Calculated properties

[r²SCAN] triclinic In2AlGaSe6 (P1), external pressure of 4 GPa: a = 6.653 Å, unit cell dimension b = 6.692 Å, c-axis lattice parameter = 6.739 Å, calculated density = 5.331 g/cm^3, mean nearest-neighbour (NN) spacing = 2.389 Å, shortest center-to-vertex distance in the Al coordination polyhedron = 2.302 Å
[r²SCAN] monoclinic Y2InCu3O6 (C2/m), external pressure of 4 GPa: a = 5.921 Å, unit cell dimension b = 10.25 Å, c-axis lattice parameter = 6.017 Å, calculated density = 5.579 g/cm^3, mean nearest-neighbour (NN) spacing = 1.909 Å, shortest center-to-vertex distance in the O coordination polyhedron = 1.801 Å
[r²SCAN] LaLuV2O8 (I-4m2), +0.5% biaxial strain in the (001) plane: a = 7.284 Å, c-axis lattice parameter = 6.359 Å, calculated density = 5.353 g/cm^3, mean nearest-neighbour (NN) spacing = 1.822 Å, shortest center-to-vertex distance in the La coordination polyhedron = 2.410 Å, longest La–neighbour distance in the first coordination sphere = 2.534 Å
[HSE06] tetragonal Rb2CrF5 (P4/mmm), +4.5% equibiaxial strain in (001): a = 6.608 Å, c-axis lattice parameter = 3.855 Å, calculated density = 3.136 g/cm^3, mean nearest-neighbour (NN) spacing = 2.195 Å, shortest center-to-vertex distance in the F coordination polyhedron = 1.903 Å, longest F–neighbour distance in the first coordination sphere = 1.928 Å
[r2SCAN+D3(BJ)] monoclinic aluminum selenide (Cm): a = 6.486 Å, unit cell dimension b = 3.746 Å, c-axis lattice parameter = 9.402 Å, calculated density = 4.230 g/cm^3, mean nearest-neighbour (NN) spacing = 2.408 Å, average Se nearest-neighbor distance = 2.410 Å [measured: Al2Se3 (defect wurtzite, P63mc): density 3.91 g/cm³]
[r2SCAN+D3(BJ)] TaWS3Te (P3m1): a = 3.334 Å, c-axis lattice parameter = 12.64 Å, calculated density = 8.032 g/cm^3, mean nearest-neighbour (NN) spacing = 2.490 Å
[r²SCAN] monoclinic Pb3CdSe4 (C2/m), -0.75% equibiaxial strain in (010): a = 14.07 Å, unit cell dimension b = 4.309 Å, c-axis lattice parameter = 7.391 Å, calculated density = 7.903 g/cm^3, mean nearest-neighbour (NN) spacing = 2.924 Å, shortest center-to-vertex distance in the Pb coordination polyhedron = 2.976 Å
[r²SCAN] tetragonal silver lanthanum molybdate (I-4), external pressure of 10 GPa: a = 5.231 Å, c-axis lattice parameter = 11.08 Å, calculated density = 6.207 g/cm^3, mean nearest-neighbour (NN) spacing = 1.879 Å, shortest center-to-vertex distance in the Ag coordination polyhedron = 2.416 Å, longest Ag–neighbour distance in the first coordination sphere = 2.473 Å
[r²SCAN] beta-Ga2Se3 (Cc), -0.8% biaxial strain in the (001) plane: a = 6.668 Å, unit cell dimension b = 11.72 Å, c-axis lattice parameter = 6.702 Å, calculated density = 5.032 g/cm^3, mean nearest-neighbour (NN) spacing = 2.382 Å, shortest center-to-vertex distance in the Ga coordination polyhedron = 2.332 Å [measured: Ga2Se3 (Cc): a = 6.66 Å (diffraction structure determination, on the paper's own axes)]
[r²SCAN] Ba3Lu4O9 (R3), -0.75% uniaxial strain along [1-100]: a = 5.969 Å, c-axis lattice parameter = 24.91 Å, calculated density = 8.097 g/cm^3, mean nearest-neighbour (NN) spacing = 2.266 Å, shortest center-to-vertex distance in the Ba coordination polyhedron = 2.684 Å, longest Ba–neighbour distance in the first coordination sphere = 2.761 Å [measured: unstrained Ba3Lu4O9 (R3): a = 6.03, c = 24.753 Å (diffraction)]
[r²SCAN] wurtzite magnesium selenide (P63mc), +1.2% equibiaxial strain in (11-20): a = 4.242 Å, c-axis lattice parameter = 6.887 Å, calculated density = 3.234 g/cm^3, mean nearest-neighbour (NN) spacing = 2.577 Å, shortest center-to-vertex distance in the Se coordination polyhedron = 2.577 Å, longest Se–neighbour distance in the first coordination sphere = 2.592 Å [measured: unstrained MgSe (hexagonal, P63mc): a = 4.145, c = 6.723 Å; unstrained MgSe (rock salt, Fm-3m): density 4.2 g/cm³]
[HSE06] AlIn3N2PAs (P1): a = 5.325 Å, unit cell dimension b = 5.445 Å, c-axis lattice parameter = 6.365 Å, calculated density = 5.560 g/cm^3, mean nearest-neighbour (NN) spacing = 2.143 Å, shortest center-to-vertex distance in the In coordination polyhedron = 2.201 Å
[r²SCAN] orthorhombic WMo2Ru5 (Fmm2): a = 5.527 Å, unit cell dimension b = 8.808 Å, c-axis lattice parameter = 9.412 Å, calculated density = 12.77 g/cm^3, mean nearest-neighbour (NN) spacing = 2.634 Å
[r²SCAN] InGa4P2Sb3 (R3m), at 4 GPa: a = 4.130 Å, c-axis lattice parameter = 50.67 Å, calculated density = 5.463 g/cm^3, mean nearest-neighbour (NN) spacing = 2.453 Å
[r2SCAN+rVV10] 1T-vanadium disulfide (P-3m1): a = 3.256 Å, c-axis lattice parameter = 5.749 Å, calculated density = 3.621 g/cm^3, mean nearest-neighbour (NN) spacing = 2.357 Å, mean interatomic distance between vanadium and its 6 nearest neighbouring atoms = 2.357 Å [measured: a = 3.29, c = 5.66 Å (octahedral, metal-rich sample)]
[r²SCAN] orthorhombic IST (Immm), external pressure of 0.5 GPa: a = 4.358 Å, unit cell dimension b = 6.125 Å, c-axis lattice parameter = 13.08 Å, calculated density = 6.864 g/cm^3, mean nearest-neighbour (NN) spacing = 3.037 Å, shortest center-to-vertex distance in the In coordination polyhedron = 3.008 Å
[r²SCAN] orthorhombic Au5Ag (Cmmm), ε_[010] = -1%, uniaxial: a = 4.112 Å, unit cell dimension b = 12.41 Å, c-axis lattice parameter = 4.104 Å, calculated density = 17.32 g/cm^3, mean nearest-neighbour (NN) spacing = 2.905 Å, shortest center-to-vertex distance in the Ag coordination polyhedron = 2.905 Å
[r²SCAN] monoclinic RbCdClBr2 (P21/m): a = 8.672 Å, unit cell dimension b = 4.265 Å, c-axis lattice parameter = 8.965 Å, calculated density = 4.005 g/cm^3, mean nearest-neighbour (NN) spacing = 2.757 Å, lattice angle β of the conventional cell = 100.5 °
[r²SCAN] orthorhombic BaCu2HfS4 (I222), ε_[100] = +2.4%, uniaxial: a = 6.298 Å, unit cell dimension b = 7.431 Å, c-axis lattice parameter = 8.283 Å, calculated density = 4.893 g/cm^3, mean nearest-neighbour (NN) spacing = 2.356 Å, shortest center-to-vertex distance in the Hf coordination polyhedron = 2.408 Å
[HSE06] tetragonal RbMg4Sb3 (P4/mmm), external pressure of 4 GPa: a = 4.558 Å, c-axis lattice parameter = 10.62 Å, calculated density = 4.124 g/cm^3, mean nearest-neighbour (NN) spacing = 2.908 Å, shortest center-to-vertex distance in the Sb coordination polyhedron = 2.766 Å, longest Sb–neighbour distance in the first coordination sphere = 2.897 Å
[HSE06] tetragonal Rb2GeF4Br2 (I4/mmm): a = 7.170 Å, c-axis lattice parameter = 9.062 Å, calculated density = 3.417 g/cm^3, mean nearest-neighbour (NN) spacing = 2.191 Å, mean interatomic distance between rubidium and its 4 nearest neighbouring atoms = 2.882 Å
[r²SCAN] tetragonal ordered In0.5Al0.5Sb (P-4m2), +1% equibiaxial strain in (001): a = 4.544 Å, c-axis lattice parameter = 6.303 Å, calculated density = 4.917 g/cm^3, mean nearest-neighbour (NN) spacing = 2.736 Å, shortest center-to-vertex distance in the Al coordination polyhedron = 2.706 Å, longest Al–neighbour distance in the first coordination sphere = 2.706 Å
[r²SCAN] 2H-YCuO2 (P63/mmc), -0.8% uniaxial strain along [0001]: a = 3.543 Å, c-axis lattice parameter = 11.24 Å, calculated density = 5.013 g/cm^3, mean nearest-neighbour (NN) spacing = 1.921 Å, shortest center-to-vertex distance in the Cu coordination polyhedron = 1.801 Å, longest Cu–neighbour distance in the first coordination sphere = 1.801 Å [measured: unstrained YCuO2 (P63/mmc): a = 3.522, c = 11.42 Å (powder)]
[r²SCAN] SrCdIn (Imm2): a = 5.050 Å, unit cell dimension b = 7.996 Å, c-axis lattice parameter = 8.679 Å, calculated density = 5.968 g/cm^3, mean nearest-neighbour (NN) spacing = 3.107 Å, mean interatomic distance between cadmium and its 10 nearest neighbouring atoms = 3.347 Å